Simulation summary

We ran GGA-PBE on ZnCdMg2S4 (Pm) (remark: without LO-TO splitting) and found that its maximum zone-center phonon frequency (no LO-TO splitting) is 344 1/cm. When hexagonal close-packed La (biaxially strained by -1.6% in the (0001) plane) is calculated with r²SCAN (remark: without LO-TO splitting), the maximum zone-center phonon frequency (no LO-TO splitting) is 60 1/cm. We ran PBEsol+D3(BJ) on AgCuS (Cmcm) (remark: doubtful: it relaxed to a cell whose proportions differ from the given one's by over 8%; without LO-TO splitting) and found that its maximum zone-center phonon frequency (no LO-TO splitting) is 320 1/cm. We ran r²SCAN on beta-PbO2 (P42/mnm) (remark: without LO-TO splitting) and found that its maximum zone-center phonon frequency (no LO-TO splitting) is 637 1/cm. When it is measured, the highest zone-centre phonon is 653 cm⁻¹ (Raman). When VTaN2 (P-6) is calculated with PET-OMAD-S (machine-learned potential) (remark: without LO-TO splitting), the maximum zone-center phonon frequency (no LO-TO splitting) is 733 1/cm. We ran GGA-PBEsol on ordered LiMg0.5Cd0.5 (P63/mmc) (remark: without LO-TO splitting) and found that its maximum zone-center phonon frequency (no LO-TO splitting) is 381 1/cm. When GaInRb2Se4 (I-42m) is calculated with GGA-PBEsol (remark: without LO-TO splitting), the maximum zone-center phonon frequency (no LO-TO splitting) is 253 1/cm. When rock salt HfC is calculated with RPBE (remark: without LO-TO splitting), the maximum zone-center phonon frequency (no LO-TO splitting) is 417 1/cm. When epsilon-Ti2N (P42/mnm) ([100] axis strained uniaxially by -3%) is calculated with GGA-PBE (remark: without LO-TO splitting), the maximum zone-center phonon frequency (no LO-TO splitting) is 631 1/cm. When CdGeAs4C2 (P-6m2) is calculated with MACE-MPA-0 (machine-learned potential) (remark: without LO-TO splitting), the maximum zone-center phonon frequency (no LO-TO splitting) is 385 1/cm. When a sheet of ZnGeCl6 (on the lattice of ZnGeBr6) is calculated with PET-OMAD-S (machine-learned potential) (remark: without LO-TO splitting), the maximum zone-center phonon frequency (no LO-TO splitting) is 315 1/cm. When PbSn2Si (P3m1) is calculated with GGA-PBE (remark: without LO-TO splitting), the maximum zone-center phonon frequency (no LO-TO splitting) is 291 1/cm. When α-GeTe (R3m) (biaxially strained by +3% in the (0001) plane) is calculated with r2SCAN+rVV10 (remark: without LO-TO splitting), the maximum zone-center phonon frequency (no LO-TO splitting) is 131 1/cm. Experimentally, unstrained GeTe (rhombohedral, R3m) has a highest zone-centre phonon of 123 cm⁻¹ (A1 mode, Raman). When Be2MgAs2 (P-3m1) is calculated with revPBE (remark: without LO-TO splitting), the maximum zone-center phonon frequency (no LO-TO splitting) is 465 1/cm. We ran PET-OMat-S (machine-learned potential) on CoMnSr2O6 (P4/mmm) (remark: without LO-TO splitting) and found that its maximum zone-center phonon frequency (no LO-TO splitting) is 486 1/cm. We ran LDA on ZrSrN2 (R-3m) (remark: without LO-TO splitting) and found that its maximum zone-center phonon frequency (no LO-TO splitting) is 602 1/cm.